yttria (Y2O3) in No. 167, compare: structure by GGA-PBE → Eg (PBE) 4.51 eV; vs measured: Y2O3 (Ia-3): band gap = 5.7 eV
GaNaO6Ti2 in No. 38, compare: mixture by GGA-PBE → Eg (PBE) 2.71 eV
Au3La3Sb4 in No. 220, compare: elements by GGA-PBE → Eg (PBE) 0.59 eV; vs measured: band gap = 0.15 eV (polycrystal, optical reflectivity)
BaZn2 in No. 74, compare: mixture by GGA-PBE → Eg (PBE) 0.00 eV
lithium cyanate (LiOCN) in No. 160, compare: mixture by GGA-PBE → Eg (PBE) 4.82 eV
In(OH)3 in R3c, compare: structure by GGA-PBE → Eg (PBE) 2.75 eV; vs measured: In(OH)3 (Im-3): band gap = 5.15 eV
RbAu in Pm-3m, compare: elements by GGA-PBE → Eg (PBE) 0.41 eV
HfZrCo4 in F-43m, compare: unasked by GGA-PBE → Eg (PBE) 0.00 eV
Ba3CeNiO6 in No. 167, compare: mixture by GGA-PBE → Eg (PBE) 1.16 eV
FeIY in No. 194, compare: elements by GGA-PBE → Eg (PBE) 0.00 eV
alpha-platinum dioxide in No. 164, compare: structure by GGA-PBE → Eg (PBE) 1.54 eV; vs measured: PtO2 (P-3m1): band gap = 1.3 eV (film, optical)